Computed values

Crystal & Space group & System & observed & Theory & Remark & Net moment [μB/atom] \\
\hline
SnPtCe & No. 62 & - & - & DFT-PBE & - & 0.12 \\
FeGaO$_3$ & No. 155 & -2.4% biaxial strain in the (11-20) plane & unstrained FeGaO3 (orthorhombic Pc2_1n, Pna21): saturation moment per atom = 0.09 μB (ceramic, 5 K, vibrating sample magnetometry) & optB88-vdW & not the ground state & 0.99 \\
CdNiO$_{4}$V & Cmcm & - & - & PBE+U & - & 0.14 \\
Cr$_2$GeO$_4$F$_2$ & No. 62 & - & - & vdW-DF-C09 & not the ground state & 0.67 \\
Ti$_2$FeMnO$_6$ & No. 146 & - & - & DFT-r2SCAN & - & 0.10 \\
VO$_2$(R) & - & - & - & PW91 & - & 0.33 \\
ReWS$_3$Se & No. 156 & - & - & revPBE & - & 0.00 \\
Co & No. 225 & +1.5% uniaxial strain along [111] & unstrained Co (close-packed cubic, Fm-3m): saturation moment per atom = 1.7 μB & PW91 & - & 1.66 \\
MnInO$_3$ & No. 194 & -2.4% biaxial strain in the (0001) plane & - & DFT (LDA) & not the ground state & 0.74 \\
Ni$_2$ZnO$_4$ & No. 88 & - & - & DFT-r2SCAN & - & 0.29 \\
TiBe$_3$ & No. 166 & +0.8% uniaxial strain along [11-20] & - & DFT-PBEsol & - & 0.17 \\
ReEuC$_4$ & No. 55 & - & - & PBE+U & - & 0.00 \\
Al$_9$Ni$_3$Eu & No. 155 & - & - & PBE+U & - & 0.55 \\
CoMgO$_2$ & No. 26 & - & - & r2SCAN0 & - & 0.00 \\
Co3Cu2 & P-3m1 & +2.4% uniaxial strain along [0001] & - & DFT-PBEsol & - & 0.92 \\
L12 Ni$_3$Cu & - & at 2 GPa & - & LDA (VWN) & doubtful & 0.32 \\
TaCrO$_4$ & No. 65 & -2% biaxial strain in the (001) plane & - & DFT-PBEsol & - & 0.50 \\
MnFeNi6 & P4/mmm & - & - & PW91 & - & 1.24 \\
Sn$_2$Cr$_5$ScC$_2$ & No. 139 & - & - & DFT-PBE & - & 0.91 \\
NiCo$_2$Fe & No. 123 & -1% biaxial strain in the (100) plane & - & DFT-PBE & - & 1.58 \\
CuFeI4 & Cm & -1.5% biaxial strain in the (001) plane & - & rev-vdW-DF2 & - & 0.61 \\
BiRuSc$_2$O$_6$ & No. 146 & +0.75% biaxial strain in the (0001) plane & - & DFT-PBE & - & 0.10 \\
Hf2Ti2VSi3 & Pm & -1.5% biaxial strain in the (010) plane & - & DFT-PBE & - & 0.07 \\
MnCa$_3$O$_4$ & No. 123 & - & - & DFT (LDA) & not the ground state & 0.62 \\
Al$_8$Co$_3$MgO$_{16}$ & No. 115 & - & - & PBE+U & - & 0.11 \\
AlAg$_2$Co & No. 156 & +1.5% uniaxial strain along [11-20] & - & PW91 & - & 0.26 \\
Fe$_6$Ca$_2$BaO$_{12}$ & No. 174 & - & - & PBE+U & - & 0.00 \\
VY$_2$As$_2$O$_2$ & No. 187 & at 2.5 GPa & - & DFT-PBEsol & - & 0.27 \\
NbVCa$_2$O$_6$ & No. 11 & - & - & DFT-r2SCAN & - & 0.00 \\
Fe5CoPtNi & P4/mmm & - & - & DFT-r2SCAN & - & 2.10 \\
CoSr$_2$LiN$_2$ & No. 136 & spins ferromagnetic & - & DFT (LDA) & - & 0.33 \\
PtNi & No. 187 & on the lattice of NiAg & unstrained PtNi (disordered, Fm-3m): saturation moment per atom = 0.25 μB (disordered, vibrating sample magnetometer) & DFT-r2SCAN & - & 0.55 \\